With r2SCAN, we obtain for cubic GaIrMgTi (space group F$\bar{4}$3m, No. 216) a highest phonon frequency of 378 cm-1, a highest longitudinal phonon frequency at gamma of 342 cm-1, a mean phonon frequency of 206 cm-1, a Debye temperature of the mean phonon frequency of 395 K, a widest phonon gap of 18 cm-1 and a zero point energy of 38.3 meV/atom.
Experiment gives CuSbS2 (Pnma) a thermal conductivity of 1.5 W/(m K) (300 K). Calculations on chalcostibite CuSbS2 (space group Pnma) (at 300 K) with r2SCAN+rVV10 yield a lattice thermal conductivity of 3.5 W/(m K), an isotopically pure lattice thermal conductivity of 3.5 W/(m K), a lattice thermal conductivity in 100 nm grains of 2.0 W/(m K), a lattice thermal diffusivity of 1.9 mm²/s, an isochoric heat capacity of 1.87 MJ/(m³ K) and a heat capacity weighted anharmonic linewidth percent of frequency of 3.5.
Calculations on La3MoO7 (space group Cmcm) with r2SCAN+U yield a nearest neighbours (Mo–O) of 1.97 Å and a nearest neighbours (La–O) of 2.33 Å.
Calculations on hexagonal Cu$_4$Ge$_2$Hf$_3$ (space group P$\bar{6}$2m, No. 189) with r2SCAN yield a highest phonon energy of 33 meV.